formula	symmetry	system	method	remark	result	experiment
ordered Hg0.8Zn0.2Se	R3m	-	PET-MAD-S 1.6 (machine-learned potential)	-	K0 48 GPa	-
TaNiAl2	I-4m2	-	DFT (LDA)	-	volume per atom 14.0 Å3/atom	-
TaMo2N3	P-3m1	-0.75% equibiaxial strain in (10-10)	DFT (r2SCAN)	-	theoretical energy band gap 0.00 eV	-
Ge3SSe2	P-3m1	-	DFT (PBEsol)	-	K0 69 GPa	-
RuIrSi4	R-3m	under 2.5 GPa	DFT (PBEsol)	-	density of states within about 0.2 eV of the Fermi energy 0.386 states/eV per atom	-
Li2HgGeO4	C2221	-	DFT (PBEsol)	doubtful	harmonic average of the effective mass of holes over crystal directions 1.998 mₑ	-
RbNbF3	Pm-3m	under 8 GPa	DFT (PBE)	-	density of states within about 0.2 eV of the Fermi energy 1.076 states/eV per atom	-
ZrWNbC3	P3m1	-	PET-OMAD-S (machine-learned potential)	-	min. optical phonon freq. at Γ (imag. as negative) 110.0 cm^-1	-
MnNi3	Pm-3m	on the lattice of MnPt3	DFT (LDA)	-	density of states within about 0.2 eV of the Fermi energy 1.212 states/eV per atom; average Fermi velocity 2.448 10⁵ m/s; spin polarisation near the Fermi level -56.47 %; largest single-site spin moment (m_max) 3.592 Bohr magnetons	unstrained MnNi3 (Cu3Au type, ordered, Pm-3m): ordered moment 3.18 μB (for Mn, 298 K, neutron diffraction)
ordered MoSe0.25Te1.75	P3m1	-	DFT (LDA)	-	theoretical min. direct gap 0.653 eV	-
BaZrIn6	P4/mmm	+2% strain applied along the [001] axis	revPBE	-	density of states within about 0.2 eV of the Fermi energy 0.536 states/eV per atom; ΔE vs. the undeformed cell 1.638 meV atom⁻¹; tension-positive uniaxial stress 0.934 GPa	-
fcc Ti	-	-	DFT (r2SCAN)	-	density of states within about 0.2 eV of the Fermi energy 1.516 states/eV per atom	-
NdLaBr4	-	freestanding sheet	RPBE	-	density of states within about 0.2 eV of the Fermi energy 0.361 states/eV per atom; spin polarisation near the Fermi level 67.71 %; largest single-site spin moment (m_max) 4.140 Bohr magnetons	-
TaRuS4	P21/c	under 5 GPa	DFT (PBE)	-	density of states within about 0.4 eV of the Fermi energy 0.474 states/eV per atom	-
Mg3CuO4	Cm	-	DFT (LDA)	-	density of states within about 0.4 eV of the Fermi energy 0.235 states/eV per atom	-
CaZn5	P6/mmm	-	DFT (LDA)	-	density of states within about 0.2 eV of the Fermi energy 0.320 states/eV per atom	-
ordered In0.75Ga0.25Te0.75Se0.25	Immm	+1.6% strain applied along the [100] axis	DFT (r2SCAN)	-	volume per atom 28.2 Å3/atom	-
double perovskite La2CrFeO6	R-3	+3% uniaxial strain along [1-100]	hybrid DFT (HSE06)	-	magnetization M 0.20 Bohr magnetons per atom	-
BaCa2PbO	P4/mmm	+1% biaxial strain parallel to (100), zero out-of-plane strain	DFT (PBE)	-	mean nearest-neighbor separation 2.774 Å; shortest Ca nearest-neighbour distance 2.514 Å; longest Ca bond length in the first coordination shell 2.539 Å	-
AlB2-type BaGa2	-	-	DFT (PBEsol)	-	density 5.485 g/cm3; mean nearest-neighbor separation 2.874 Å; lattice parameter a 4.371 Å; c 5.064 Å; average of the 3 shortest interatomic distances from the Ga site 2.524 Å	a = 4.432, c = 5.082 Å (Guinier powder XRD)
SiGe5	I-4m2	under 3 GPa	GW (G0W0 from PBE)	-	theoretical min. direct gap 0.861 eV	-
WNiCuAl	P4mm	lattice fixed to that of TiNiCuAl	DFT (PBE)	-	mean nearest-neighbor separation 2.546 Å; average of the 14 shortest interatomic distances from the W site 2.819 Å	-
Al2GeO5	Pnma	-	DFT (PBE)	doubtful	harmonic average of the effective mass of holes over crystal directions 3.526 mₑ	-
BaFI	F-43m	-	DFT (PBEsol)	-	density 4.423 g/cm3; mean nearest-neighbor separation 3.257 Å; lattice parameter a 7.521 Å; average of the 4 shortest interatomic distances from the F site 3.257 Å	BaFI (P4/nmm): density 5.45 g/cm³ (Eu-doped)
Mg2Zn3O5	Imm2	-1% biaxial strain in the (010) plane	rigid-ion Morse (force field)	-	volume per atom 11.7 Å3/atom	-
ZrSi5N8	Pm	lattice fixed to that of GeSi5N8	GFN1-xTB (tight binding)	-	theoretical energy band gap 1.64 eV	-
Nb2TaRu3	P4/mmm	-	DFT (PBE)	-	volume per atom 16.0 Å3/atom	-
ordered SrZr0.5Ti0.5O3	P4/mmm	-	HSEsol	-	theoretical min. direct gap 3.927 eV	-
TiGaSb	Fdd2	-	DFT (PBEsol)	-	volume per atom 18.0 Å3/atom	-
NaLi2F3	Immm	under 4.5 GPa	DFT (PBEsol)	-	lattice parameter a 2.887 Å; lattice parameter b 4.268 Å; c 8.831 Å; density 2.865 g/cm3; mean nearest-neighbor separation 1.981 Å	-
HgBr	I4/mmm	+3.38% [110]/[001] shear strain	rev-vdW-DF2	-	harmonic average of the effective mass of holes over crystal directions 0.713 mₑ; ΔE vs. the undeformed cell 0.893 meV atom⁻¹; shear stress σs 0.277 GPa	-
BaC2	P6/mmm	-	TPSS	-	density of states within about 0.2 eV of the Fermi energy 0.265 states/eV per atom; average Fermi velocity 7.827 10⁵ m/s	-